Simulation summary

r²SCAN+D3(BJ) run on InB3N2P2 (Cm) finished: density of states N(E) averaged over approximately EF ± 0.2 eV = 0.144 states/eV per atom
PBE+D3(BJ) run on ordered RuBr1.5I1.5 (Amm2), +0.8% (100) biaxial strain finished: density of states N(E) averaged over approximately EF ± 0.2 eV = 0.768 states/eV per atom, strain energy per atom = 0.180 meV per atom, mean biaxial stress (tension positive) = 0.263 GPa
WC run on Pt2PdTiSi4 (Pm) finished: density of states N(E) averaged over approximately EF ± 0.2 eV = 0.586 states/eV per atom
PBEsol run on SrFeO2 (P4/mmm), +0.8% (001) biaxial strain finished: density of states N(E) averaged over approximately EF ± 0.2 eV = 0.463 states/eV per atom, mean Fermi speed = 3.493 10⁵ m/s, spin polarization near the Fermi level = -64.92 %, highest spin moment of any atom = 2.625 Bohr magnetons, strain energy per atom = 1.585 meV per atom, mean biaxial stress (tension positive) = 2.152 GPa; vs experimental value: unstrained SrFeO2 (P4/mmm): ordered moment = 3.6 μB (for Fe, 10 K, neutron powder diffraction)
LDA run on NbPt2S2Te4 (P3m1) finished: density of states N(E) averaged over approximately EF ± 0.2 eV = 0.572 states/eV per atom
PBEsol run on Li3Pd (I4/mmm), on the lattice of Li3In finished: density of states N(E) averaged over approximately EF ± 0.2 eV = 0.317 states/eV per atom, mean Fermi speed = 6.437 10⁵ m/s, elastic stiffness constant C11 = 15.34 GPa, elastic stiffness constant C12 = 17.16 GPa, elastic stiffness constant C13 = 8.41 GPa, elastic stiffness constant C33 = 21.36 GPa
PBE run on rutile WO2 finished: density of states N(E) averaged over approximately EF ± 0.2 eV = 0.283 states/eV per atom
SCAN run on ordered Sn0.25Si0.75 (C2/m) finished: density of states N(E) averaged over approximately EF ± 0.2 eV = 0.164 states/eV per atom